Calculated properties

Crystal, Space group, System, Theory, Result, observed
GeMn16Si, C2/m, -, PET-OMat-S (machine-learned potential), volume per atom 11.1 Å³ per atom, -
BaLa5Te8, I-4, -, r2SCAN+D4, volume per atom 33.4 Å³ per atom, -
AsGaIn5P5, Pmm2, -, DD-r2SCANH, calculated minimum direct band gap 1.367 eV, -
N2Sc3Sn, P63/mmc, -, SevenNet-l3i5 (machine-learned potential), frequency of the lowest Γ-point optical mode (negative values denote imaginary frequencies) 49.42 cm-1, -
AuAgS4, P2/c, +1% biaxial strain in the (001) plane, PET-OMat-S (machine-learned potential), volume per atom 22.0 Å³ per atom, -
GeO3Zn, R32, -, SevenNet-l3i5 (machine-learned potential), volume per atom 10.2 Å³ per atom, -
As3Li4PSr4, Pm, 2 GPa, HSE06 hybrid DFT, calculated energy band gap 1.68 eV, -
WMoIr2Co4, Amm2, +0.5% biaxial strain in the (001) plane, PBEsol+DMFT, largest long-lived d-shell local moment in the paramagnetic state 0.319 μB; largest instantaneous d-shell magnetic moment 1.766 μB; quasiparticle mass enhancement 1.475, -
Sr3NiNb2O9, P-3m1, -, r2SCAN meta-GGA, magnetic moment 0.13 Bohr magnetons per atom, -
AgIn3Sb2Te2, P-4m2, -, DFT (PBEsol), frequency of the lowest Γ-point optical mode (negative values denote imaginary frequencies) 28.69 cm-1, -
Na5CuO2Te, P4/mmm, +3.6% shear strain between [100] and [001], HSE06+BSE, binding energy of the lowest zero-momentum exciton 1.674 eV, -
Ni2Sc7Te2, Imm2, [100] axis strained uniaxially by +3%, r2SCAN meta-GGA, volume per atom 21.8 Å³ per atom, -
IrTa, Pmma, -, DFT (PBEsol), volume per atom 15.6 Å³ per atom, volume 15.47 Å³/atom (diffraction)
Co3Ni, R-3m, -, AM05, calculated energy band gap 0.00 eV, -
ZrTi2NbN4, R3m, -, SevenNet-0 (machine-learned potential), elastic stiffness coefficient c44 154.5 GPa; ν (Hill average) 0.341; longitudinal sound speed in the polycrystalline material 7.771 km s⁻¹; polycrystalline transverse sound velocity 3.816 km s⁻¹; Debye temperature derived from elastic moduli 579.9 K, -
Hf2O8TiV, Immm, -, r2SCAN meta-GGA, max. atomic spin moment m_s 1.003 μB; total-energy difference E − E(ordered Imm2) 0.215 meV/atom, -